| crystal | symmetry | system | functional | remark | largest spin moment on one atom [μB] | observed |
|---|---|---|---|---|---|---|
| InSnCrF6 | P3 | - | DD-r2SCANH | - | 2.902 | - |
| MnF3 | R-3c | at the lattice parameters of CoF3 | TM | - | 3.730 | unstrained MnF3 (monoclinic, C2/c): ordered moment 4 μB (for Mn, neutron diffraction) |
| RbNiAsF6 | P3 | at the lattice parameters of RbNiSbF6 | LDA | - | 1.644 | - |
| HFeO2 | P1 | - | AK13 | - | 4.022 | HFeO2 (Pnma): ordered moment 4.45 μB (powder, for Fe, neutron diffraction) |
| VMoSSe3 | P3m1 | - | r2SCAN+rVV10 | - | 1.067 | - |
| MnSiO3 | R-3 | - | r2SCAN+rVV10 | - | 4.486 | - |
| cubic Fe3O4 | - | at a pressure of 10 GPa | r²SCAN | doubtful: the run may have ended in a false, metastable or unconverged electronic or spin state | 3.944 | Fe3O4 (Fd-3m) at ambient pressure: ordered moment 3.82 μB (for Fe, A site, polarized neutron diffraction) |
| SrFe2S4 | I4/m | - | LDA+U | - | 3.733 | - |